First-principles data

AlV(BO3)2 (R-3) by r2SCAN+U => modulus of rigidity 123 GPa, tensile modulus 310 GPa
La1 P1 Pd1 (#194) by r2SCAN => theoretical density 7.24 g/cm^3, E_compound − E_competing phases -81 meV atom⁻¹, cohesive energy (E_coh) 5.25 eV per atom, N(EF) 0.16 per eV per atom
Na1 Ni1 O6 V2 (#71) by r2SCAN => theoretical density 4.83 g/cm^3, cohesive energy (E_coh) 5.38 eV per atom, N(EF) 0.201 per eV per atom
B2 Co1 O4 (#44) by r2SCAN+U => calculated band gap Eg 3.13 eV
Mn2Fe8C (Pmma) by r2SCAN => bulk modulus 149 GPa
F6 Sn1 Zr1 (#148) by r2SCAN+U => heat of formation -3.37 eV per atom
durangite (NaAl(AsO₄)F) by r2SCAN => mean atomic volume 11.1 Å3/atom [experimental value: volume 10.93 Å³/atom (diffraction)]
calcium-intercalated graphite (CaC₆) by r2SCAN+rVV10 => heat of formation -0.07 eV per atom
As1 Cu4 Te3 (#42) by PBEsol => heat of formation 0.02 eV per atom
NiFeO(PO4) (C2/c), double counting: following, kelvin: 600 by PBEsol+DMFT at 600 K, paramagnetic => DMFT gap in the paramagnetic phase 4.4 eV, largest long-lived local moment of the paramagnet along a single axis from dynamical mean-field theory 4.7 Bohr magnetons, largest DMFT instantaneous local moment m_inst along the spin quantisation axis 4.77 Bohr magnetons
Cd4 Rb1 Sr1 (#44) by r2SCAN => mean atomic volume 31.1 Å3/atom
Cs3 F4 S2 Sb1 (#2) by HSE06 => calculated smallest valence-to-conduction band separation at the same k-point 2.55 eV
Cl4 Mo1 (#2) by r2SCAN+U+rVV10 => largest site-resolved magnetic moment 1.43 Bohr magnetons, volume magnetization μ0M 0.00 T, energy change from FM to the most stable non-FM ordering -3 meV per magnetic atom
LiBa2IO6 (Fm-3m) by PBE => mean atomic volume 14.2 Å3/atom
F12 Mn3 Na1 Rb2 (#2) by r2SCAN+U => calculated band gap Eg 1.92 eV
Bi1 F4 Na1 (#143) by r2SCAN => ε∞ (r2SCAN) 2.84
As2 Mg1 Si1 (#21) by r2SCAN => theoretical density 3.60 g/cm^3, cohesive energy (E_coh) 3.43 eV per atom
BaLu2F8 (C2/m) by PBE => magnetization M 0.00 μ_B/atom
As2 Ba1 Ir2 (#154) by HSE06 => calculated smallest valence-to-conduction band separation at the same k-point 0.39 eV
Co3 Cu5 Mn2 S8 (#121) by r2SCAN => mean atomic volume 17.1 Å3/atom
rhombohedral FeF3 (R-3c) by PBEsol+U+V (U and V by linear response) => maximum local magnetic moment (PBEsol+U+V) 3.98 Bohr magnetons
I6 Mg2 Zr1 (#156) by r2SCAN+rVV10 (remark: the crystal is unstable) => energy required to liberate iodine as a solid 1.40 eV per I atom
Al1 Cr1 Li3 N4 (#82) by r2SCAN => magnetization M 0.00 μ_B/atom
CsFeBr4 (Pnma) by r2SCAN+U+rVV10 => mean atomic volume 36.6 Å3/atom [experimental value: volume 36.72 Å³/atom (299 K, diffraction)]